[PBE+D3(BJ)] LiTi3S6 (P-3m1), +1% biaxial strain in the (0001) plane: V/N = 17 Å³/atom
[LAK] GaIn₃P₂As₂ (Pmm2): V/N = 27 Å³/atom
[SevenNet-0 (machine-learned potential)] Pd2Co3 (I4/mmm): V/N = 13 Å³/atom
[PET-MAD-S 1.6 (machine-learned potential)] IrTe2 (Pa-3): V/N = 23 Å³/atom [measured: IrTe2 (C2): volume = 23.77 Å³/atom (100 K, diffraction)]
[Stillinger-Weber (force field)] Zn₅HgS₄Se₂ (Cm), +1.5% (001) biaxial strain: V/N = 22 Å³/atom
[DFT (r2SCAN)] SnSi₁₁ (Cm), at 2 GPa: V/N = 22 Å³/atom
[DFT (PBEsol)] BiP3Se2Te4 (Imm2), at 2 GPa: V/N = 24 Å³/atom
[WC] zinc blende gallium nitride (F4̄3m): V/N = 12 Å³/atom [measured: GaN (P63mc): volume = 11.52 Å³/atom (diffraction)]